Computed values

Q: What does DFT-PBE give for cubic intermetallic NaYPt (space group F4̄3m)?
A: The magnetic moment per atom is 0.0 μB/atom.

Q: What does DFT-r2SCAN give for tetragonal intermetallic Ti₂Cu₅In (space group P4/mmm)?
A: The magnetic moment per atom is 0.0 μB/atom.

Q: What does DFT-r2SCAN give for hexagonal barium titanium rhenium oxide (Ba₂TiReO₆) (space group P6₃mc)?
A: The volume per atom is 14 Å^3/atom.

Task: estimate the r2SCAN+U+rVV10 result for orthorhombic cesium vanadium oxide (Cs₂VO₃) (space group Cmcm) (remark: the magnetic order is undecided).
Answer: maximum local magnetic moment 0.75 Bohr magnetons, μ0M 0.10 T and E(lowest non-FM order) − E(FM) 0.0 meV per magnetic atom

Task: estimate the DFT-r2SCAN result for orthorhombic magnesium tin sulfide (Mg₇Sn₂S₁₁) (space group Immm).
Answer: E_form -1.3 eV per atom

Task: estimate the DFT-r2SCAN result for Na3Cu4O8 (space group P-1).
Answer: O p character at EF 70 %

Task: estimate the r2SCAN+rVV10 result for monoclinic BaSi₃P₂S₄ (space group C2).
Answer: E_form -0.9 eV per atom

Q: What does DFT-r2SCAN give for cubic Sr₂EuSbO₆ (space group Fm3̄m) (remark: the magnetic order is undecided)?
A: The maximum local magnetic moment is 5.86 Bohr magnetons, the μ0M is 0.47 T and the E(lowest non-FM order) − E(FM) is 0.0 meV per magnetic atom.

Task: estimate the DFT-r2SCAN result for monoclinic ordered Cs₀.₅K₀.₅FeS₂ (space group P2/c).
Answer: E_form -1.1 eV per atom

Task: estimate the DFT-PBE result for CsPrTe2 (space group R-3m) (remark: 4f levels left out).
Answer: calculated direct band gap 1.92 eV

Q: What does DFT-r2SCAN give for tetragonal potassium copper fluoride (KCu₂F₆) (space group I4₁md)?
A: The maximum local magnetic moment is 0.98 Bohr magnetons, the μ0M is 0.00 T, the absolute DOS spin polarization at EF is 0.0 % and the E(lowest non-FM order) − E(FM) is -49.6 meV per magnetic atom.

Task: estimate the DFT-PBEsol result for triclinic thallium gold telluride (Tl₄Au₅Te₄) (space group P1̄).
Answer: ρ 10.62 g cm⁻³ and DOS at the Fermi level 0.17 per eV per atom

Task: estimate the DFT-PBE result for C54-titanium disilicide.
Answer: E_form -0.6 eV per atom
Measurements on it find a formation enthalpy of -170 kJ/mol (give or take 0.029, by high-temperature calorimetry).

Task: estimate the DFT-r2SCAN result for Sr3Tm4O9 (space group R3) (remark: 4f moments left out).
Answer: magnetic moment per atom 0.0 μB/atom

Task: estimate the G₀W₀@r2SCAN (with r2SCAN's spin-orbit coupling added) result for Cs2RaBaBr6 (space group Fm-3m).
Answer: calculated G0W0+SOC direct band gap 6.76 eV and calculated minimum direct gap minus fundamental gap from G0W0 with spin-orbit coupling 0.00 eV

Q: What does r2SCAN+rVV10 give for C3N3Cl3 (space group C2/c)?
A: The E_form is 0.0 eV per atom.